magnesiochromite (MgCr2O4); vdW-DF2; mean atomic volume 11.0 Å³/atom; vs observed: volume = 10.33 Å³/atom (diffraction)
orthorhombic CsVO3 (Pbcm); revTPSS; cell parameter a 5.556 Å; lattice parameter b 12.513 Å; c 5.817 Å; vs observed: a = 5.393, b = 12.249, c = 5.786 Å (diffraction, on the paper's own axes)
Ba (Im-3m); r2SCAN; bulk modulus B0 8 GPa; vs observed: bulk modulus = 10.3 GPa (bcc)
cubic Laves phase LaAl2; r2SCAN; C33 149 GPa; C44 43.4 GPa; C66 43.4 GPa
monoclinic KSi2P3 (C2/c); vdW-DF-cx; cell parameter a 10.129 Å; lattice parameter b 10.128 Å; c 21.072 Å; beta 96.90 degrees
monoclinic Cu2GeS3 (Cc), on the r2SCAN structure; B3LYP; computed smallest direct band-gap energy Eg,dir 1.45 eV; vs observed: band gap = 1.59 eV (exciton photoluminescence)
tetragonal Na2MnGe2Se6 (I4/mcm); revTPSS; mean atomic volume 26.2 Å³/atom; vs observed: volume = 26.19 Å³/atom (153 K, diffraction)
MgCu2-type NdPt2; r2SCAN0; mean atomic volume 19.1 Å³/atom; vs observed: volume = 18.98 Å³/atom (diffraction)